CaIn2As2 (P63/mmc): theory against experiment

Lattice constant a: calculated: DFT (PBE) 4.218 Å; r2SCAN meta-GGA 4.177 Å | expt.: 4.148 Å (hexagonal EuIn2P2 type, single crystal, 200 K, single-crystal X-ray diffraction)
Lattice constant c: calculated: r2SCAN meta-GGA 17.81 Å; DFT (PBE) 17.88 Å | expt.: 17.726 Å (hexagonal EuIn2P2 type, single crystal, 200 K, single-crystal X-ray diffraction)